When Lu2CdS4 in Fd-3m (-1.6% biaxial strain in the (001) plane) is calculated with HSE06@PBE, the theoretical band gap is 2.13 eV. Measurements on unstrained Lu2CdS4 (Fd-3m) find a band gap of 2.5 eV (powder, 300 K, optical).